Simulation summary

DFT-PBEsol gives Zn2MgSe3 (space group Imm2) a polycrystalline transverse sound velocity of 2.203 km s⁻¹ and a Debye temperature derived from elastic moduli of 256.3 K.
DFT-r2SCAN predicts that wurtzite AlAs (space group P63mc) has a polycrystalline transverse sound velocity of 3.446 km s⁻¹ and a Debye temperature derived from elastic moduli of 401.6 K. Experimentally, AlAs (F-43m) has a Debye temperature of 416 K (single crystal).
DFT (LDA) gives moissanite-6H (carborundum) (starting from the P63mc structure) a polycrystalline transverse sound velocity of 7.665 km s⁻¹ and a Debye temperature derived from elastic moduli of 1158 K. Measurements on SiC (P63mc) find a Debye temperature of 1200 K (6H, 300 K). Measurements on SiC (phase not stated) find a transverse speed of sound of 7640 m/s, or 7.64 km/s (ceramic, density 3.1 g/cm3, acoustic microscopy pulse echo).
DFT-PBE gives elemental iron (space group I4/mmm) a polycrystalline transverse sound velocity of 3.716 km s⁻¹ and a Debye temperature derived from elastic moduli of 555.9 K. In experiments on Fe (Im-3m), the transverse speed of sound is 3224 m/s (293 K) and the Debye temperature is 467 K (bulk Fe, approximate value).
DFT-r2SCAN predicts that ordered Ta0.5Nb0.5 (space group Cmmm) has a polycrystalline transverse sound velocity of 2.005 km s⁻¹ and a Debye temperature derived from elastic moduli of 256.9 K. Experiment gives Ta0.5Nb0.5 (alloy, Im-3m) a Debye temperature of 239 K (calorimetric, T³ term of normal-state heat capacity).
DFT-PBEsol predicts that Zn5MgS6 (space group Pmm2) has a polycrystalline transverse sound velocity of 2.818 km s⁻¹ and a Debye temperature derived from elastic moduli of 347.7 K.
vdW-DF-cx predicts that Mo2Nb (space group Fmmm) has a polycrystalline transverse sound velocity of 3.278 km s⁻¹ and a Debye temperature derived from elastic moduli of 432.4 K.
DFT-PBEsol gives Hf2SiGeO8 (space group P2/m) a polycrystalline transverse sound velocity of 4.019 km s⁻¹ and a Debye temperature derived from elastic moduli of 608.5 K.
WC gives ordered AlAs0.5Sb0.5 (space group P3m1) a polycrystalline transverse sound velocity of 2.849 km s⁻¹ and a Debye temperature derived from elastic moduli of 317.3 K.
GFN1-xTB (tight binding) predicts that SnSi5C6 (space group P31m) has a polycrystalline transverse sound velocity of 5.460 km s⁻¹ and a Debye temperature derived from elastic moduli of 797.5 K.
MACE-MPA-0 (machine-learned potential) predicts that NbTi2N3 (space group Cmcm) has a polycrystalline transverse sound velocity of 4.521 km s⁻¹ and a Debye temperature derived from elastic moduli of 696.9 K.
DFT-PBEsol gives Al4PAs2Sb (space group P3m1) a polycrystalline transverse sound velocity of 3.157 km s⁻¹ and a Debye temperature derived from elastic moduli of 364.2 K.
GFN1-xTB (tight binding) gives ordered Si0.5Ge0.5 (space group Pm) a polycrystalline transverse sound velocity of 3.246 km s⁻¹ and a Debye temperature derived from elastic moduli of 378.3 K.
SevenNet-l3i5+D3(BJ) (machine-learned potential) predicts that SnZnCu2S3Se (space group C2) has a polycrystalline transverse sound velocity of 2.038 km s⁻¹ and a Debye temperature derived from elastic moduli of 250.5 K.
DFT-PBEsol predicts that InYN2 (space group P3m1) has a polycrystalline transverse sound velocity of 3.629 km s⁻¹ and a Debye temperature derived from elastic moduli of 506.0 K.
MACE-MPA-0 (machine-learned potential) predicts that In3ScO6 (space group R32) has a polycrystalline transverse sound velocity of 3.221 km s⁻¹ and a Debye temperature derived from elastic moduli of 457.4 K.
DFT-r2SCAN gives ordered Ge0.5Sn0.5O2 (space group Cmmm) a polycrystalline transverse sound velocity of 4.221 km s⁻¹ and a Debye temperature derived from elastic moduli of 636.0 K.
Stillinger-Weber (force field) gives Zn3HgCdTe5 (space group Cc) a polycrystalline transverse sound velocity of 1.732 km s⁻¹ and a Debye temperature derived from elastic moduli of 185.2 K.
GFN1-xTB (tight binding) gives B5P3N2 (space group R3m) a polycrystalline transverse sound velocity of 7.029 km s⁻¹ and a Debye temperature derived from elastic moduli of 1091 K.
DFT-r2SCAN gives K2TaNbO6 (space group Fm-3m) a polycrystalline transverse sound velocity of 4.703 km s⁻¹ and a Debye temperature derived from elastic moduli of 664.2 K.
DFT-PBEsol predicts that CsCl-type ruthenium monosilicide (space group Pm-3m) has a polycrystalline transverse sound velocity of 3.723 km s⁻¹ and a Debye temperature derived from elastic moduli of 536.7 K.
DFT-r2SCAN predicts that gold (space group Fm-3m) has a polycrystalline transverse sound velocity of 0.992 km s⁻¹ and a Debye temperature derived from elastic moduli of 129.4 K. As measured, Au (Fm-3m) has a transverse speed of sound of 1.2 km/s (polycrystal, 295 K) and a Debye temperature of 165 K (fcc).
DFT-PBEsol gives SnZrGe2O8 (space group Cmmm) a polycrystalline transverse sound velocity of 4.151 km s⁻¹ and a Debye temperature derived from elastic moduli of 620.3 K.
DFT-PBEsol gives fcc metallic silver a polycrystalline transverse sound velocity of 1.808 km s⁻¹ and a Debye temperature derived from elastic moduli of 237.3 K. Experimentally, Ag (Fm-3m) has a transverse speed of sound of 1.59 km/s (polycrystal, 293 K) and a Debye temperature of 216 K (from elastic constants, from measured elastic constants).